[HSE06] yttrium scandium indium nitride (YScInN3) (Imm2): computed minimum direct band gap = 2.740 eV
[PET-OMat-S+D3(BJ) (machine-learned potential)] wurtzite-stannite Cu2ZnSiS4: atomic volume = 17.6 Å³/atom; vs experimental value: volume = 18.26 Å³/atom (296 K, diffraction)
[r2SCAN] lanthanum cobalt germanide (LaCo2Ge2) (I4/mmm): average DOS within approximately ±0.4 eV of the Fermi level = 0.761 states/eV per atom
[PBEsol] tin silicide (SnSi5) (Imm2) (remark: without LO-TO splitting): top zone-centre optical mode = 497 cm^-1
[PET-OMat-S (machine-learned potential)] WCoPt (Imm2), +1% uniaxial strain along [010] (remark: without LO-TO splitting): top zone-centre optical mode = 209 cm^-1
[MN12-SX] calcium lanthanum niobium oxide (Ca2LaNbO6) (I4/m): computed band gap = 4.72 eV
[PET-OMat-S (machine-learned potential)] CoCuAl2 (P4/mmm): lowest zone-centre optic mode frequency (negative when imaginary) = 100.9 cm^-1
[LDA] cobalt hafnium silicide (Co2HfSi2) (I4/mmm): atomic volume = 12.6 Å³/atom